Computed values

Task: estimate the MACE-MPA-0 (machine-learned potential) result for Ta₂W₇ in P3̄m1.
Answer: atomic volume 16.5 Å^3/atom

Q: What does PET-OMat-S (machine-learned potential) give for Sc₂SnP in Cmcm?
A: The atomic volume is 21.6 Å^3/atom.

Q: What does PBEsol give for Ti2Zr2N3 in C2/m?
A: The atomic volume is 11.9 Å^3/atom.

Q: What does PBEsol give for In₆GaAs₇ in R3m?
A: The atomic volume is 27.4 Å^3/atom.

Q: What does r²SCAN give for SrHfO₃ in Cmcm?
A: The atomic volume is 13.7 Å^3/atom.

Task: estimate the PBEsol result for MgIn₂S₄ in P4̄2m.
Answer: atomic volume 24.7 Å^3/atom
As measured, MgIn2S4 (Fd-3m) has a volume of 21.80 Å³/atom (diffraction).

Task: estimate the r²SCAN result for ordered In₀.₅Ga₀.₅N in P4̄m2.
Answer: atomic volume 13.4 Å^3/atom

Q: What does r²SCAN give for RbAuSeTe2 in C2/c?
A: The atomic volume is 35.8 Å^3/atom.

Q: What does PET-OMat-S (machine-learned potential) give for Zr₃PtCu₂Zn₃ in P6̄2m (remark: doubtful: it relaxed to a cell whose proportions differ from the given one's by over 8%)?
A: The atomic volume is 16.9 Å^3/atom.

Q: What does SevenNet-0 (machine-learned potential) give for YRhPtZn in F4̄3m?
A: The atomic volume is 17.6 Å^3/atom.

Task: estimate the PBEsol result for K₂LiIrH₆ in P3̄m1.
Answer: atomic volume 13.8 Å^3/atom

Q: What does PBEsol give for IrSb in P63/mmc (+3.6% uniaxial strain along [1-100])?
A: The atomic volume is 19.5 Å^3/atom.

Q: What does EAM (force field) give for Au5Ag in Cmmm (+1% uniaxial strain along [010])?
A: The atomic volume is 16.9 Å^3/atom.

Q: What does PBEsol give for cubic BaFeO₃ ((111) biaxial strain, ε = +2.4%)?
A: The atomic volume is 12.1 Å^3/atom.
As measured, unstrained BaFeO3 (R3m) has a volume of 13.08 Å³/atom (293 K, diffraction).

Q: What does PET-OMat-S (machine-learned potential) give for Ni₃AgN in Pm3̄m?
A: The atomic volume is 11.1 Å^3/atom.

Task: estimate the MACE-MPA-0+D3(BJ) (machine-learned potential) result for ordered CuBr₀.₅I₀.₅ in P4₂cm.
Answer: atomic volume 26.6 Å^3/atom